Computed values

When orthorhombic strontium orthoplumbate (Sr<sub>2</sub>PbO<sub>4</sub>) (space group Pbam) is calculated with r2SCAN+rVV10, the cell volume per atom is 15.5 A^3/atom. In the lab, it shows a volume of 15.47 Å³/atom (diffraction).